First-principles data

PBE predicts that ordered AgInS₀.₅Se₁.₅ (space group C2, monoclinic) ([100] axis strained uniaxially by -0.75%) has a volume of 28.6 Å^3/atom.

r²SCAN gives Ga3NAs2 (space group I-4m2) (remark: without LO-TO splitting) a highest phonon wavenumber at q = 0 (without LO–TO splitting) of 452 cm^-1.

SevenNet-0 (machine-learned potential) predicts that GeSiCSn (space group Pmm2) (remark: doubtful: it relaxed to a cell whose proportions differ from the given one's by over 8%) has a volume of 17.9 Å^3/atom.

r2SCAN+rVV10 predicts that Au1 Ge2 Sb1 Te5 (space group P3m1, trigonal) (biaxially strained by +2% in the (0001) plane, cell otherwise fixed) has a DOS near E_F (about ±0.2 eV) of 0.596 states/eV per atom.

r²SCAN predicts that ordered Ge₀.₇₅Si₀.₂₅O₂ (space group R-3, rhombohedral) ((10-10) in-plane biaxial strain of -2%) has a lattice parameter c of 7.985 Å, a density ρ of 6.410 g/cm³, a mean distance to the closest neighbouring atom of 1.829 Å, a d_min(Ge–first shell) of 1.860 Å, a largest Ge–ligand distance in the first coordination shell of 1.952 Å and an ε_zz (z normal to the (10-10) plane) of 1.237 %.

LDA gives InGaN2 (space group P3m1) a Θ_D (elastic) of 471.6 K.

RPBE predicts that an isolated sheet of Nb1 S2 has a WF of 6.01 eV.

HSE06 gives Mn1 Te2 Zn1 (space group Pmmm, orthorhombic) a largest atomic spin magnetic moment of 4.350 μ_B.

When CdS (P63mc) is measured, the bulk modulus is 62 GPa. SevenNet-l3i5 (machine-learned potential) predicts that hawleyite (CdS) has a B_0 of 53 GPa.

BLYP gives Cd1 Cu4 S5 (space group R3m, rhombohedral) a ΔH_f of -0.25 eV per atom.

Experiment gives BaSi2 (orthorhombic, Pnma) a highest zone-centre phonon of 486 cm⁻¹ (film, Raman microscopy). PBE+D3 gives EuGe2-type BaSi₂ (+1.5% [11-20]/[0001] shear strain) (remark: without LO-TO splitting) a highest phonon wavenumber at q = 0 (without LO–TO splitting) of 406 cm^-1.

PBE predicts that C1 Si1 (space group Amm2, orthorhombic) has a DOS near E_F (about ±0.2 eV) of 0.264 states/eV per atom.

PBE+D3(BJ) predicts that Br4 In1 Na1 (space group P3m1, trigonal) has a lattice parameter a of 4.151 Å, a lattice parameter c of 11.09 Å, a density ρ of 4.591 g/cm³ and a mean distance to the closest neighbouring atom of 2.875 Å.

PBEsol gives Ga1 Ru2 (space group Cmmm, orthorhombic) (keeping the Fe₂Ga lattice) a mean distance to the closest neighbouring atom of 2.391 Å and an average Ru-site bond length (11 nearest neighbors) of 2.538 Å.

r2SCAN+rVV10 predicts that Al2 N1 P1 (space group P3m1, trigonal) has a calculated minimum vertical band gap of 0.176 eV.

r²SCAN gives Sr3HfTi2O9 (space group P4/mmm) (at 16 GPa) an effective mass of electrons of 0.63 mₑ.

optB88-vdW gives Co4ZnGe3 (space group R3) a net magnetization of 0.25 μ_B/atom.

PBEsol gives WMoC (space group Pna21) a DOS near E_F (about ±0.4 eV) of 0.521 states/eV per atom.

In the lab, GeBi4Te7 (P-3m1) shows an electron mass of 0.27 m_e (conductivity mass, strongly degenerate n-type, reflectivity). r²SCAN predicts that GeBi4Te7 (space group P-3m1) (at 3 GPa) has an effective mass of electrons of 0.06 mₑ.

vdW-DF predicts that ordered Hf₀.₅Ti₀.₅Si (space group Pmc2₁, orthorhombic) ((001) in-plane biaxial strain of +1.5%) has a DOS near E_F (about ±0.4 eV) of 0.350 states/eV per atom.

PW91 gives Au5 Sr1 (space group P6/mmm, hexagonal) a calculated band gap E_g of 0.00 eV.

PBE predicts that Cr1 Nb1 S4 (space group Cmmm, orthorhombic) has a net magnetization of 0.42 μ_B/atom.

PBE gives Al1 Co3 (space group P-3m1, trigonal) ([11-20] axis strained uniaxially by -1%) a calculated band gap E_g of 0.00 eV.

PBE+D3(BJ) predicts that Al1 Ga1 O3 (space group Cm, monoclinic) has a volume of 10.2 Å^3/atom.